Calculated properties

Task: estimate the DFT (PBE) result for rutile TiO2.
Answer: volume 10.6 Å³ per atom
Experiment gives TiO2 (P42/mnm) a volume of 10.39 Å³/atom (300 K, diffraction).